[r²SCAN+rVV10] tetragonal AgGaO2 in #122: magnetic moment per atom = 0.00 Bohr magnetons per atom
[r2SCAN] hexagonal KSbSn in #186: magnetic moment per atom = 0.00 Bohr magnetons per atom
[r2SCAN] orthorhombic CrO4Ta in #47: G-modulus = 107 GPa, E = 280 GPa [experiment: CrO4Ta (alloy, P42/mnm): shear modulus = 107 GPa, Young's modulus = 268 GPa]
[r2SCAN] tetragonal Cu4V3 in #139: ΔE_f = 0.03 eV per atom